First-principles data

Task: estimate the DFT-PBEsol result for Lu2Ru3Fe3Si4 (P2/m, no. 10).
Answer: formation enthalpy -0.6 eV per atom

Task: estimate the PET-OMAD-S (machine-learned potential) result for Y3TlZnP4 (P-43m, no. 215) (at 2 GPa).
Answer: mean atomic volume 28 Å³/atom

Task: estimate the DFT-PBE result for Fe5Mo3 (Im-3m, no. 229) (+3.6% isotropic strain within the (111) plane).
Answer: total magnetic moment per atom 1.2 μ_B/atom

Q: What does DFT (LDA) give for rock-salt SrTe (Fm-3m) (-1.6% biaxial strain in the (001) plane)?
A: The mean atomic volume is 34 Å³/atom.

Task: estimate the WC result for Ru5Pt (P-6m2).
Answer: D(E) averaged from about 0.2 eV below to about 0.2 eV above E_F 0.903 states/eV per atom

Measurements on RhGe (Pnma) find a volume of 15.01 Å³/atom (diffraction).
Task: estimate the DFT-PBE result for RhGe (P63mc, no. 186).
Answer: mean atomic volume 21 Å³/atom

Task: estimate the PET-OMAD-S (machine-learned potential) result for Ba2YBiO6 (Fm-3m) (on the lattice of Ba2YNbO6) (remark: without LO-TO splitting).
Answer: highest-frequency Γ mode without LO–TO splitting 756 cm⁻¹

Q: What does DFT-r2SCAN give for half-Heusler HfPtGe?
A: The formation enthalpy is -1.1 eV per atom.

Q: What does DFT-PBE give for Ti3CoPd2Ge3 (Amm2) (-1% uniaxial strain along [001])?
A: The D(E) averaged from about 0.2 eV below to about 0.2 eV above E_F is 0.781 states/eV per atom, the strain energy per atom is 0.735 meV atom⁻¹ and the uniaxial normal stress (compression negative) is -1.452 GPa.

Q: What does DFT-PBEsol give for Ba2LaTaO6 (R-3, no. 148) (+3% isotropic strain within the (0001) plane)?
A: The strain energy per atom is 19.95 meV atom⁻¹ and the average in-plane stress (tensile positive) is 6.699 GPa.

Task: estimate the DFT-PBE result for Al2AsSb (P3m1) (remark: doubtful).
Answer: mean atomic volume 27 Å³/atom

Task: estimate the AM05 result for SnGe2O6 (C222, no. 21).
Answer: mean atomic volume 18 Å³/atom

When ZnSe0.5Te0.5 (alloy, F-43m) is measured, the band gap is 2.3 eV.
Task: estimate the DFT-r2SCAN result for Zn2SeTe (Pmn21).
Answer: theoretical E_g (direct) 1.357 eV

Task: estimate the DFT-PBEsol result for TaW2 (Fmmm, no. 69).
Answer: lattice constant a 3.181 Å, cell length b 4.540 Å, lattice parameter c 13.50 Å, ρ_calc 18.70 g cm⁻³, average nearest-neighbour interatomic distance 2.727 Å and minimum first-shell distance around W 2.704 Å

Q: What does ADP (force field) give for TaCu (R-3m, no. 166) (+0.75% isotropic strain within the (0001) plane) (remark: doubtful: it relaxed to a cell whose proportions differ from the given one's by over 8%)?
A: The mean atomic volume is 16 Å³/atom.

In the lab, BaS (Fm-3m) at ambient pressure shows a band gap of 4.0 eV.
Task: estimate the PBEsol0 result for NaCl-type BaS (at 1.5 GPa).
Answer: theoretical band gap 3.8 eV

Task: estimate the DFT-PBEsol result for TiMnSi2 (P21, no. 4).
Answer: total magnetic moment per atom 0.1 μ_B/atom

Task: estimate the DFT-PBEsol result for Hf4ZnSn (C2/m, no. 12) (+3% biaxial (001) strain at constant perpendicular cell length).
Answer: average nearest-neighbour interatomic distance 2.979 Å, minimum first-shell distance around Sn 3.030 Å and longest Sn–neighbour distance in the first coordination sphere 3.755 Å

Task: estimate the PBE+D3 result for Cu2InGaO4 (P-3m1, no. 164).
Answer: mean atomic volume 13 Å³/atom

In the lab, unstrained CdGa2Se4 (I-4) shows a volume of 25.28 Å³/atom (diffraction).
Q: What does PET-OMat-S+D3(BJ) (machine-learned potential) give for defect chalcopyrite CdGa2Se4 (-3% isotropic strain within the (001) plane)?
A: The mean atomic volume is 25 Å³/atom.

Task: estimate the HSE06@PBE result for Al3PAsSb (P3m1, no. 156) (-1.5% isotropic strain within the (0001) plane).
Answer: theoretical band gap 0.9 eV

Q: What does DFT-PBE give for CdZnTe2 (Pmm2) (+1% biaxial strain in the (001) plane)?
A: The theoretical E_g (direct) is 0.722 eV.

When TiO2 (anatase, I41/amd) is measured, the smallest direct gap is 3.5 eV.
Task: estimate the HSEsol result for columbite TiO2.
Answer: theoretical E_g (direct) 4.134 eV

Q: What does HSE06@PBE give for HfSiC2 (P63mc, no. 186)?
A: The theoretical E_g (direct) is 1.916 eV.